HfTi3N4 in C2/m, -2% biaxial strain in the (100) plane
functional: GFN1-xTB (tight binding)
average volume per atom: 9 Å3/atom

Cs2RuCl6 in Fm-3m
functional: CHGNet 0.3.0 (machine-learned potential)
average volume per atom: 33 Å3/atom

Ti₂Au₃In₃ in Amm2, 1.5 GPa
functional: MACE-MPA-0 (machine-learned potential)
average volume per atom: 19 Å3/atom

WMoS₂Se₂ in P-6m2, 6 GPa
functional: SevenNet-l3i5+D3(BJ) (machine-learned potential)
average volume per atom: 17 Å3/atom

ordered Sn₀.₁₂₅Ge₀.₈₇₅ in Pmm2
functional: GGA-PBE
average volume per atom: 26 Å3/atom

Ru2NiGe2Si in P3m1, at 6 GPa
functional: PET-OMAD-S (machine-learned potential)
average volume per atom: 12 Å3/atom

tantalum(V) nitride in Cmcm
functional: PET-MAD-S 1.6+D3(BJ) (machine-learned potential)
average volume per atom: 13 Å3/atom
expt.: volume = 12.73 Å³/atom (diffraction)

Sn4S7Se in R3m, +1.2% uniaxial strain along [11-20]
functional: PET-OMat-S (machine-learned potential)
average volume per atom: 25 Å3/atom

Hf₂N₂O in P2₁/m
functional: MACE-MPA-0 (machine-learned potential)
average volume per atom: 12 Å3/atom

Ba₃C in P6₃/mcm, biaxially strained by +0.5% in the (0001) plane
functional: RPBE
average volume per atom: 46 Å3/atom

Ni₄AgCuSn₂ in R-3m, uniaxially strained by +1.5% along [0001]
functional: GGA-PBEsol
average volume per atom: 14 Å3/atom

MoCrO₄ in Cmmm
functional: GGA-PBEsol
remark: doubtful: this method may have relaxed the cell to another structure than the given one
average volume per atom: 10 Å3/atom

W₃Ag in P2/m, 5 GPa
functional: GGA-PBE
average volume per atom: 16 Å3/atom

SnCd₄SeTe₄ in R3m
functional: rev-vdW-DF2
average volume per atom: 28 Å3/atom

HfZrN2 in P-6m2
functional: DFT-LDA
average volume per atom: 11 Å3/atom

MgSn₄S₃Se₂ in Cm
functional: SevenNet-0 (machine-learned potential)
average volume per atom: 25 Å3/atom

marcasite-type ruthenium diantimonide, biaxially strained by -2.4% in the (001) plane
functional: PET-MAD-S 1.6+D3(BJ) (machine-learned potential)
average volume per atom: 20 Å3/atom
expt.: unstrained RuSb2 (Pnnm): volume = 21.05 Å³/atom (diffraction)

TaNbMo₂P₄ in P3m1
functional: AM05
average volume per atom: 15 Å3/atom

SiO2 in P6422
functional: BKS (force field)
average volume per atom: 14 Å3/atom
expt.: volume = 13.23 Å³/atom (diffraction)

Ti₆CN₅ in C2/m, biaxially strained by -1% in the (100) plane
functional: MACE-MPA-0 (machine-learned potential)
average volume per atom: 9 Å3/atom

wurtzite GaP in P63mc
functional: GGA-PBE
average volume per atom: 21 Å3/atom
expt.: GaP (F-43m): volume = 20.24 Å³/atom (diffraction)

CeRu4P12 in Im-3
functional: PET-OMat-S (machine-learned potential)
average volume per atom: 16 Å3/atom

HoCr₂Fe₁₀ in Immm
functional: GGA-PBE
average volume per atom: 13 Å3/atom

RuCoIrPtSi₈ in Pmm2, biaxially strained by -2.4% in the (001) plane
functional: r²SCAN
average volume per atom: 14 Å3/atom

WTiN in Pmn21
functional: PET-OMat-S (machine-learned potential)
average volume per atom: 12 Å3/atom

AlB₃N₄ in P-4m2, biaxially strained by -1.5% in the (110) plane
functional: DFT-LDA
average volume per atom: 7 Å3/atom

stannite-type Cu₂FeGeS₄, uniaxially strained by +1.6% along [001]
functional: GGA-PBE
remark: not the ground state
average volume per atom: 19 Å3/atom
expt.: unstrained Cu2FeGeS4 (I-42m): volume = 18.63 Å³/atom (diffraction)

BaSrZr₂O₆ in P4/mmm, uniaxially strained by -0.8% along [100]
functional: rigid-ion Morse (force field)
average volume per atom: 14 Å3/atom

ordered Sn₀.₂₅Si₀.₇₅C in Amm2, uniaxially strained by +3% along [001]
functional: PET-OMat-S (machine-learned potential)
average volume per atom: 12 Å3/atom

TaIrO₄ in Pmmm
functional: r²SCAN
average volume per atom: 11 Å3/atom

In₂AlAsSb₂ in P3m1, 2 GPa
functional: PET-OMAD-S (machine-learned potential)
average volume per atom: 29 Å3/atom

KNaInHg in P4/nmm
functional: PET-OMat-S (machine-learned potential)
average volume per atom: 33 Å3/atom